DFT results

crystal  symmetry  case  lab value  functional  remark  result
ordered Al$_{0.5}$Sc$_{0.5}$N  P4/mmm  -  -  GGA-PBE  -  enthalpy of formation -1.41 eV/atom
MgH$_{4}$ZnO$_{4}$  P2/m  -  -  GW (G0W0@PBE)  -  theoretical bandgap energy 5.60 eV
LiCu2Zn  P4/mmm  -  -  LDA  without LO-TO splitting  maximum zone-center phonon frequency (no LO-TO splitting) 503 cm⁻¹
MgCdZn$_{4}$O$_{6}$  Cm  -  -  GGA-PBEsol  -  cell parameter a 17.20 Å; lattice parameter b 3.283 Å; lattice parameter c 5.283 Å; volumetric mass density 5.503 g/cm3; ⟨d$_{NN}$⟩ 1.981 Å; conventional unit-cell parameter β 90.52 deg
14H-silicon carbide  -  -3% equibiaxial strain in (10-10)  unstrained SiC (4H polytype, P63mc): band gap = 3.26 eV  HSE06@PBE  -  theoretical bandgap energy 2.48 eV
ordered GaP$_{0.2}$As$_{0.8}$  Cm  -  -  MACE-MPA-0 (machine-learned potential)  -  Debye temperature from elastic constants 318.6 K
Al$_{3}$B$_{4}$N$_{7}$  Cm  4 GPa  -  LDA  -  theoretical lowest direct bandgap 2.983 eV
ordered Mg$_{0.25}$Zn$_{0.75}$O  Amm2  -3% strain along [010], no Poisson relaxation  -  GGA-PBE  without LO-TO splitting  maximum zone-center phonon frequency (no LO-TO splitting) 579 cm⁻¹
Au$_{2}$Cu$_{3}$NiSn$_{2}$  Pm  -  -  MACE-MPA-0 (machine-learned potential)  without LO-TO splitting  maximum zone-center phonon frequency (no LO-TO splitting) 168 cm⁻¹
Mn$_{2}$GaAl$_{2}$Pb  P4mm  with the lattice vectors of Mn$_{2}$GaAl$_{2}$Ge  -  GGA-PBE  -  DOS within ~0.2 eV of E$_{F}$ 0.304 states/eV per atom; spin polarization around the Fermi energy -10.28 %; max. atomic spin moment m$_{s}$ 1.963 μB
aluminum niobate  Cmmm  +2% equibiaxial strain in (001)  -  GGA-PBE  -  mean atomic volume 10.9 Å³/atom
GeBi$_{2}$Te$_{4}$  -  isolated sheet, biaxial strain ε$_{∥}$ = +1.6%  -  HSE06@PBE  -  theoretical lowest direct bandgap 0.999 eV
InGaAlP$_{3}$  Imm2  -  -  GGA-PBE  -  enthalpy of formation -0.41 eV/atom
molybdenum disulfide  -  isolated sheet, biaxial strain ε$_{∥}$ = +1%  -  REBO (force field)  without LO-TO splitting  maximum zone-center phonon frequency (no LO-TO splitting) 500 cm⁻¹
Ag2Cu3InSn2  Pm  -  -  WC  -  DOS within ~0.2 eV of E$_{F}$ 0.343 states/eV per atom
IrAl$_{2}$  P4/mmm  [110] axis strained uniaxially by +1%  -  LDA  -  mean atomic volume 16.7 Å³/atom
ordered In$_{0.75}$Ga$_{0.25}$Se  P3m1  -3% biaxial (0001) strain at constant perpendicular cell length  -  HSE06@PBE  -  theoretical lowest direct bandgap 1.469 eV
ScLuO$_{3}$  P3m1  +0.8% equibiaxial strain in (0001)  -  GGA-PBE  -  mean atomic volume 12.3 Å³/atom
defect chalcopyrite mercury thiogallate  -  -  volume = 22.21 Å³/atom (diffraction)  PET-OMat-S (machine-learned potential)  -  mean atomic volume 23.7 Å³/atom
HgAs$_{2}$O$_{6}$  P-31m  -  -  GGA-PBEsol  without LO-TO splitting  maximum zone-center phonon frequency (no LO-TO splitting) 704 cm⁻¹
Sr$_{2}$TiFeO$_{6}$  Fm-3m  -  -  GGA-PBEsol  doubtful  DOS within ~0.2 eV of E$_{F}$ 0.328 states/eV per atom; spin polarization around the Fermi energy -99.27 %; max. atomic spin moment m$_{s}$ 1.633 μB
zinc metasilicate  Imm2  -  ZnSiO3 (phase not stated): formation enthalpy = -2.555 eV/atom (298 K)  SevenNet-0 (machine-learned potential)  -  enthalpy of formation -2.07 eV/atom
NbMoAs$_{4}$  Cm  [010] axis strained uniaxially by +2.4%  -  GGA-PBEsol  -  DOS within ~0.2 eV of E$_{F}$ 0.485 states/eV per atom; energy difference ΔE with respect to the unstrained lattice 4.921 meV per atom; longitudinal stress in uniaxial tension (+) or compression (−) 3.511 GPa
CaPbZr$_{2}$O$_{6}$  P4mm  -  -  GGA-PBE  doubtful  hole effective mass (harmonic mean over directions) 0.973 m₀
BaPbTiO$_{4}$  I4mm  -  -  GGA-PBEsol  -  hole effective mass (harmonic mean over directions) 0.741 m₀
Na$_{2}$Mg$_{5}$Sn$_{3}$  I4/mmm  +0.75% equibiaxial strain in (001)  -  TPSS  -  DOS within ~0.2 eV of E$_{F}$ 0.319 states/eV per atom
ScCu$_{2}$InO$_{4}$  P2/m  -0.5% equibiaxial strain in (001)  -  GGA-PBE  -  theoretical bandgap energy 1.26 eV
PbSrTi$_{2}$O$_{6}$  Fm-3m  -  -  SevenNet-0 (machine-learned potential)  -  B$_{0}$ 166 GPa
Ga2AsSb  Pmm2  -2% biaxial strain in the (001) plane  -  GGA-PBE  -  cell parameter a 4.156 Å; lattice parameter b 12.51 Å; lattice parameter c 6.065 Å; volumetric mass density 5.309 g/cm3; ⟨d$_{NN}$⟩ 2.540 Å; d$_{min}$(Sb–first shell) 2.625 Å
Sr$_{2}$CdGeO$_{5}$  Pmm2  -  -  PBEsol+D3(BJ)  doubtful: it includes the strain energy of another functional's geometry  enthalpy of formation -1.99 eV/atom
Bi4SeTe5  Cm  -  -  rVV10  -  average distance from the Bi site to its first coordination shell 3.139 Å
CaMgOS  R3m  2.5 GPa  -  GGA-PBEsol  -  volumetric strain -2.684 %